Computed values

ZnMn2As2 in #164 / PBE+U / volume 20 Å³/atom; vs observed: volume = 19.13 Å³/atom (diffraction)
MgCs2Ge3Se8 in #19 / vdW-DF3-opt2 / volume 30 Å³/atom; vs observed: volume = 30.95 Å³/atom (293 K, diffraction)
α-FeP4 in P21/c / vdW-DF2 / volume 16 Å³/atom; vs observed: FeP4 (C2221): volume = 14.13 Å³/atom (diffraction)
Ba2YInTe5 in Cmc21 / vdW-DF2 / volume 40 Å³/atom; vs observed: volume = 35.49 Å³/atom (153 K, diffraction)